Simulation summary

ZrPd2Zn (P63/mmc) by DFT-PBEsol -> lowest optical phonon at the zone centre (negative if imaginary) 69.95 cm⁻¹, resistivity from phonons at 300 K (in the basal plane) 22.11 μΩ cm, resistivity from phonons at 300 K (along c) 21.55 μΩ cm, electron-phonon coupling constant λ 0.370, electrons' mean free path at 300 K 6.332 nm
Ta2MoPt (Fm-3m) by PBEsol+DMFT -> largest lasting moment of a d shell in the paramagnet 0.017 μB, largest instantaneous moment of a d shell 1.646 μB, mass enhancement of the quasiparticles 1.011
Ca2LaAl9 (R-3m) by DFT-PBEsol -> lowest optical phonon at the zone centre (negative if imaginary) 99.77 cm⁻¹, resistivity from phonons at 300 K (in the basal plane) 30.04 μΩ cm, resistivity from phonons at 300 K (along c) 36.60 μΩ cm, electron-phonon coupling constant λ 0.475, electrons' mean free path at 300 K 6.133 nm
LaZnGa (Ima2) by MACE-MPA-0 (machine-learned potential) -> lowest optical phonon at the zone centre (negative if imaginary) 47.49 cm⁻¹
AgCdPO4 (I-4) by MACE-MPA-0+D3(BJ) (machine-learned potential) (remark: without LO-TO splitting) -> top optical phonon 954 cm-1
CoFeB2 (Amm2) by DFT-r2SCAN -> theoretical band gap 0.0 eV
MgCu2SiSeTe3 (Cm) by DFT-r2SCAN -> theoretical smallest direct gap 1.052 eV
La3Fe6Si2Ge (C2/m) by DFT-HSE06 (remark: doubtful) -> volume 20 Å³/atom
LaZnIn2 (P4/mmm) by PET-OMat-S (machine-learned potential) -> elastic constant C44 30.57 GPa, Poisson's ratio (Hill average) 0.278, longitudinal speed of sound in a polycrystal 3.435 km/s, transverse speed of sound in a polycrystal 1.905 km/s, elastic Debye temperature 213.6 K
monoclinic gallium(III) oxide by DFT-r2SCAN (remark: without LO-TO splitting) -> top optical phonon 762 cm-1; vs measured: highest zone-centre phonon = 766.9 cm⁻¹ (monoclinic beta, single crystal, 293 K, polarized micro-Raman)
SrMg4O5 (C2/m) by MACE-MPA-0 (machine-learned potential) -> bulk modulus 87 GPa
Ge2S2SeTe (P3m1), on the lattice of Sn2S2SeTe by DFT (LDA) -> density of states within about 0.2 eV of the Fermi level 0.730 states/eV per atom
Y3Sb2Te (P-3m1) by DFT-PBEsol -> volume 29 Å³/atom
Sn6SSe4Te (P3m1) by DFT-PBEsol -> density 6.192 g/cm³, mean distance to the nearest neighbour 2.961 Å, lattice constant a 4.221 Å, lattice constant c 20.64 Å, mean distance from the Sn site to its first shell of neighbours 2.971 Å
CdGeN2 (cadmium germanium nitride) (I-42d) by DFT-HSE06 -> theoretical smallest direct gap 2.047 eV
ScInBiO2 (I4mm), +2.4% biaxial strain in the (001) plane by DFT-r2SCAN -> lowest optical phonon at the zone centre (negative if imaginary) -38.98 cm⁻¹